Simulation summary

VO2 [P42/mnm], on the lattice of SnO2 / PET-OMat-S (machine-learned potential) (remark: without LO-TO splitting) / highest optical phonon frequency at Γ 472 cm⁻¹ [measured: unstrained VO2 (low-temperature phase, P21/c): highest zone-centre phonon 710 cm⁻¹ (infrared-active, E perpendicular to a_m, infrared spectroscopy)]
LaMgSi [I41md, #109] / DFT (PBE) (remark: doubtful; without LO-TO splitting) / highest optical phonon frequency at Γ 484 cm⁻¹
Cs2Sn2Cl3Br3 [Cm, #8] / DFT-LDA (remark: without LO-TO splitting) / highest optical phonon frequency at Γ 212 cm⁻¹
TaVP2 [P4/mmm] / PET-OMat-S (machine-learned potential) (remark: not the ground state; without LO-TO splitting) / highest optical phonon frequency at Γ 345 cm⁻¹
macedonite (PbTiO3) / PBEsol+U (remark: without LO-TO splitting) / highest optical phonon frequency at Γ 564 cm⁻¹ [measured: highest zone-centre phonon 626.8 cm⁻¹ (tetragonal perovskite, ceramic, 300 K, unpolarised Raman)]
GaBP2 [P3m1, #156], +1% (0001) biaxial strain / DFT (PBEsol) (remark: without LO-TO splitting) / highest optical phonon frequency at Γ 704 cm⁻¹
Ba2ZrTiO6 [P4/mmm, #123] / rigid-ion Morse (force field) (remark: without LO-TO splitting) / highest optical phonon frequency at Γ 877 cm⁻¹
epsilon-FeSi, under uniaxial strain of +0.8% in the [001] direction / DFT (PBE) (remark: without LO-TO splitting) / highest optical phonon frequency at Γ 465 cm⁻¹ [measured: unstrained FeSi (cubic B20, P213): highest zone-centre phonon 454 cm⁻¹ (single crystal, 4 K, far-infrared reflectivity)]
ordered Mg0.5Zn0.5O [Cm, #8], under 12 GPa pressure / MACE-MPA-0 (machine-learned potential) (remark: without LO-TO splitting) / highest optical phonon frequency at Γ 600 cm⁻¹
Yb2SnTiO6 [P4/mmm, #123] / MACE-MPA-0 (machine-learned potential) (remark: without LO-TO splitting) / highest optical phonon frequency at Γ 794 cm⁻¹
ZrN [P63/mmc, #194], lattice parameters set to NbN values / DFT (PBE) (remark: without LO-TO splitting) / highest optical phonon frequency at Γ 673 cm⁻¹
CdP4 [P41212, #92] / PET-OMat-S (machine-learned potential) (remark: without LO-TO splitting) / highest optical phonon frequency at Γ 441 cm⁻¹
Cd2HgS3 [I-4m2, #119], -2% (001) biaxial strain / r2SCAN meta-GGA (remark: without LO-TO splitting) / highest optical phonon frequency at Γ 292 cm⁻¹
TaRu2Ag [Fm-3m, #225] / MACE-MPA-0 (machine-learned potential) (remark: without LO-TO splitting) / highest optical phonon frequency at Γ 185 cm⁻¹
MgSnN2 [R3m, #160], lattice parameters set to MgGeN2 values / PET-OMAD-S (machine-learned potential) (remark: without LO-TO splitting) / highest optical phonon frequency at Γ 769 cm⁻¹
CdZnCl4, sheet, +1.2% biaxial strain in its plane / DFT-LDA (remark: without LO-TO splitting) / highest optical phonon frequency at Γ 259 cm⁻¹
B1 SiC, +1% (001) biaxial strain / PET-MAD-S 1.6 (machine-learned potential) (remark: without LO-TO splitting) / highest optical phonon frequency at Γ 453 cm⁻¹ [measured: unstrained SiC (3-layer polytype, F-43m): highest zone-centre phonon 795 cm⁻¹ (Raman)]
wurtzite CdS / DFT (PBE) (remark: without LO-TO splitting) / highest optical phonon frequency at Γ 281 cm⁻¹ [measured: CdS (F-43m): highest zone-centre phonon 246 cm⁻¹ (film, 4.1 nm, 100 K, in situ resonant Raman)]
HfCl4 [P2/c, #13], under uniaxial strain of +2% in the [100] direction / PBE+D3(BJ) (remark: without LO-TO splitting) / highest optical phonon frequency at Γ 384 cm⁻¹
fluorite-type CoSi2 / DFT-LDA (remark: without LO-TO splitting) / highest optical phonon frequency at Γ 348 cm⁻¹
NaHg2 [P6/mmm, #191] / CHGNet 0.3.0 (machine-learned potential) (remark: without LO-TO splitting) / highest optical phonon frequency at Γ 51 cm⁻¹
ordered W0.8Mo0.2 [R-3m, #166] / PET-OMAD-S (machine-learned potential) (remark: without LO-TO splitting) / highest optical phonon frequency at Γ 231 cm⁻¹
Ga3PSb2 [Imm2], -1.2% biaxial strain in the (010) plane / r2SCAN meta-GGA (remark: without LO-TO splitting) / highest optical phonon frequency at Γ 354 cm⁻¹
ordered Mg0.2Zn0.8O [C2/m, #12], -0.5% (001) biaxial strain / r2SCAN meta-GGA (remark: without LO-TO splitting) / highest optical phonon frequency at Γ 531 cm⁻¹